Simulation summary

HSE06 hybrid DFT gives beta-MnSe a calculated minimum direct band gap of 3.30 eV and a density ρ of 4.32 g/cm3. In the lab, MnSe (F-43m) shows a band gap of 3.4 eV (film). In the lab, MnSe (cubic, Fm-3m) shows a density of 5.45 g/cm³ (298 K).

r2SCAN meta-GGA gives tetragonal La2CoO4 (I4/mmm) a calculated minimum direct band gap of 0.63 eV.

HSE06 hybrid DFT gives BaMgSiO4 (I-4) a calculated minimum direct band gap of 6.11 eV.

HSE06 hybrid DFT gives K$_6$MoO$_3$(SO$_4$)F$_4$ (P3m1) a calculated minimum direct band gap of 5.02 eV.

r²SCANh gives BaCrS$_2$ (P4/nmm) a calculated minimum direct band gap of 0.77 eV and a density ρ of 4.28 g/cm3.

HSE06 hybrid DFT gives CsLiCl$_2$ (P4/nmm) a calculated minimum direct band gap of 6.72 eV.

r2SCAN meta-GGA gives K$_2$MnTe$_2$ (Ibam) a calculated minimum direct band gap of 2.75 eV.

r2SCAN meta-GGA predicts that Nd$_2$CrO$_4$ (I4/mmm) (remark: 4f levels left out) has a calculated minimum direct band gap of 2.36 eV.